Simulation summary

compound  space group  case  expt.  theory  remark  result
Cr2InCl6  P-31m, #162  -  -  DFT (LDA)  -  calculated band gap 0.00 eV
Sr2MgSb2  Cmc2_1, #36  -  -  SOGGA  -  E_form -0.89 eV per atom
ordered WSe0.5Te1.5  Cm, #8  2D form, N = 4 layers  -  r2SCAN+SOC  doubtful  ionization potential 3.74 eV
Pd2AuIn2  -  (100)-oriented film, slab thickness of about 11 Å, indexed in the ordered cell, In atoms nearest the surface replaced with Sn  -  DFT-PBEsol  -  electron work function 4.57 eV
(101)-oriented RuAl2 surface  I4/mmm, #139  14.6 Å thick layer  bulk RuAl2 (Fddd): band gap = 0.3 eV (polycrystal, 95% dense, Arrhenius fit of resistivity above 500 K)  hybrid DFT (HSE06)  -  calculated band gap 0.00 eV
NbW3S6Se2  Imm2  -  -  vdW-DF3-opt2  doubtful  average DOS within approximately ±0.4 eV of the Fermi level 0.278 states/eV per atom
AgHg2AlS4  Ama2, #40  -  -  PBE0  -  calculated band gap 1.96 eV
Mg2AgInS4  Cm, #8  Ag_i^0, supercell of 32 atoms  -  DFT (r2SCAN)  -  calculated largest gap near EF 0.654 eV; calculated highest occupied to lowest unoccupied eigenvalue gap 0.000 eV
Sc4AsS2  P2_1/m, #11  Ge_As, site fraction 1/4  -  DFT (r2SCAN)  -  substitution energy 0.94 eV
hexagonal perovskite Ba5Ta4O15  -  Na_Ta (3-fold site), site fraction 1/4  -  DFT-PBEsol  -  calculated highest occupied to lowest unoccupied eigenvalue gap 0.000 eV
Zn3STeSe  Cc  -  -  DFT (r2SCAN)  -  directionally averaged hole effective mass (harmonic mean) 0.335 mₑ; ΔH_mix relative to Zn3SSe2 (Cc) and Zn3STe2 (Cc) 9.033 meV/atom
damiaoite (PtIn2)  -  Sn_Pt, site fraction 1/8  -  LAK  doubtful: it includes the strain energy of another functional's geometry  substitution energy 2.07 eV
NbW  -  (111)-oriented film, ca. 7 Å thick, outermost niobium exchanged for tantalum  -  hybrid DFT (HSE06)  -  calculated band gap 0.00 eV
Ti3Pd3Ge2Si  P-62m, #189  -  -  hybrid DFT (HSE06)  doubtful: the average over energy may be far from the value at the Fermi level itself, and can even change the other way  average DOS within approximately ±0.4 eV of the Fermi level 0.340 states/eV per atom
CaNi2Ga2  I4/mmm  (100) surface, 6.1 Å film  -  DFT (LDA)  -  electron work function 4.10 eV
NbAu2  I4/mmm  (001) surface, 12.1 Å film  -  DFT-PBEsol  -  surface formation energy 1.28 J/m²
In6P3As2Sb  P1, #1  P_As^0 (site 1 of 2), supercell of 36 atoms  -  hybrid DFT (HSE06)  -  calculated largest gap near EF 0.679 eV; calculated highest occupied to lowest unoccupied eigenvalue gap 0.679 eV
ordered In0.75Al0.25P0.875Sb0.125  R3m, #160  P_In^0 (site 4 of 6), supercell of 48 atoms  -  DFT (r2SCAN)  -  calculated largest gap near EF 0.586 eV; calculated highest occupied to lowest unoccupied eigenvalue gap 0.586 eV
Ba2SrPbSe4  P2/m, #10  Vac_Se^0 (next to 3 Ba, 2 Pb and 1 Sr), supercell of 32 atoms  -  DFT (r2SCAN)  -  calculated largest gap near EF 1.364 eV; calculated highest occupied to lowest unoccupied eigenvalue gap 1.072 eV
Hf2SnSb3  P-4m2, #115  Vac_Sb^0 (8-fold site), 24 atoms per supercell, pure elements as reference  -  hybrid DFT (HSE06)  doubtful: it includes the strain energy of another functional's geometry  defect formation energy 0.83 eV
VW4Sn  Amm2, #38  -  -  PET-MAD-S 1.6 (machine-learned potential)  -  mean atomic volume 16.1 Å³ per atom
ScCu4In3O8  P2/m, #10  S_O (site 2 of 4), site fraction 1/16  -  DFT-PBEsol  -  substitution energy 2.60 eV
Sr3Ga2As4  C2/m, #12  -  -  DFT (r2SCAN)  -  average distance between Ga and its 4 nearest neighbours 2.551 Å
Ag4Zn  C2/m, #12  Mg_Zn, site fraction 1/7  -  hybrid DFT (HSE06)  -  substitution energy -0.42 eV